Simulation summary

anti-NiAs-type NNb, -3% biaxial strain parallel to (11-20) by PET-OMAD-S (machine-learned potential) => volume 10.1 Å³/atom; vs experimental value: unstrained NNb (P63/mmc): volume 10.55 Å³/atom (diffraction)
HfO3Pd (R-3), ε_[0001] = +1%, uniaxial by PET-OMAD-S (machine-learned potential) => volume 12.3 Å³/atom
GaInP2 (R3m), -2% biaxial strain parallel to (0001) by CHGNet 0.3.0+D3(BJ) (machine-learned potential) => volume 22.1 Å³/atom
SiGe (Imm2), -1% biaxial strain in the (001) plane by Tersoff (force field) => volume 21.0 Å³/atom
MoNbSe2Te2 (P-6m2), +1% biaxial strain parallel to (0001) by rev-vdW-DF2 => volume 23.7 Å³/atom
C6PbSi5 (P3m1), -1.6% biaxial strain parallel to (10-10) by GGA-PBEsol => volume 11.2 Å³/atom
α-N4Si3 (P31c), +2% biaxial strain parallel to (0001) by GFN1-xTB (tight binding) => volume 11.7 Å³/atom; vs experimental value: unstrained N4Si3 (P31c): volume 10.49 Å³/atom (diffraction)
Cu5Sn3 (P-6m2) by GGA-PBE => volume 17.4 Å³/atom
FeNi (Pm-3m) by MACE-MPA-0 (machine-learned potential) => volume 11.7 Å³/atom; vs experimental value: FeNi (P4/mmm): volume 11.49 Å³/atom (diffraction)
GdCoAgB2 (I-4m2), at 12 GPa by GGA-PBEsol => volume 11.8 Å³/atom
cubic perovskite Cl3CsHg, ε_[110] = -1.5%, uniaxial by PBEsol+D3 => volume 29.3 Å³/atom; vs experimental value: unstrained Cl3CsHg (Pm-3m): volume 32.20 Å³/atom (diffraction)
GeSi5N8 (Pm) by GGA-PBE => volume 10.9 Å³/atom